tetragonal silver gallium disulfide | r²SCANh (remark: without LO-TO splitting) | highest optical phonon frequency at Γ 366 cm^-1 [expt.: highest zone-centre phonon = 368.3 cm⁻¹ (E(TO) mode)]
rutile manganous fluoride (P4$_2$/mnm, #136) | r²SCAN0 | volume per atom 12.9 Å³ per atom [expt.: volume = 13.11 Å³/atom (diffraction)]